crystal, space group, system, functional, remark, result, observed
Sr₂Au₃Ga, Pmm2, -, DFT-PBEsol, -, electronic density of states near the Fermi level (within about 0.4 eV) 0.517 states/eV per atom, -
W₂P₃, P-6m2, -, PET-MAD-S 1.6 (machine-learned potential), -, Voigt–Reuss–Hill shear modulus 110.5 GPa; isotropic Young's modulus in the Voigt–Reuss–Hill (VRH) scheme 277.4 GPa; elastic stiffness constant C11 290.9 GPa; elastic stiffness constant C12 76.70 GPa; elastic stiffness constant C13 147.0 GPa; elastic stiffness constant C33 462.8 GPa, -
PtCuGa, P6₃/mmc, -, DFT-PBEsol, -, lowest zone-center optical phonon frequency (negative if imaginary) 19.15 cm⁻¹, -
ZrGe₂O₆, P-31m, -, WC, doubtful, electron effective mass m* 0.85 m0, -
La₂YScO₆, P-6m2, -, DFT-r2SCAN, without LO-TO splitting, ω_max(Γ) 647 cm⁻¹, -
zinc-blende CdSe, F-43m, -, DFT (LDA), -, highest Gamma-point phonon wavenumber of the calculated cell 192.4 cm⁻¹; Poisson's ratio (Voigt–Reuss–Hill average) 0.371; aggregate compressional wave velocity V_P 3.717 km s⁻¹; shear sound speed (polycrystalline) 1.685 km s⁻¹; θ_D from the mean sound velocity 187.8 K, "CdSe (P63mc): Poisson's ratio 0.38 (polycrystal, 295 K, from pulse-echo speeds of sound), longitudinal speed of sound 3.63 km/s, transverse speed of sound 1.54 km/s (single crystal, 300 K, piezoelectrically active shear mode), Debye temperature 181 K"
RbScO₂, P6₃/mmc, under an applied pressure of 4.5 GPa, DFT-r2SCAN, -, lowest zone-center optical phonon frequency (negative if imaginary) 76.34 cm⁻¹, -
MgHfIr2, Fm-3m, -, r2SCAN+rVV10, -, average volume per atom 15.8 Å^3/atom, -
Sr₂NiCu, R3m, -, MACE-MPA-0 (machine-learned potential), without LO-TO splitting, ω_max(Γ) 183 cm⁻¹, -
CsRbNaAlH₆, F-43m, "under biaxial strain of +1% in the (001) plane, other dimensions fixed", HISS, -, theoretical bandgap energy 3.69 eV, -
Sc₂InGa₂N₅, C2/m, -, PET-MAD-S 1.6 (machine-learned potential), -, average volume per atom 10.8 Å^3/atom, -
Zr₂PdPtCu₂In₂, P-4m2, -, DFT-PBEsol, -, room-temperature resistivity 48.4 uOhm cm, -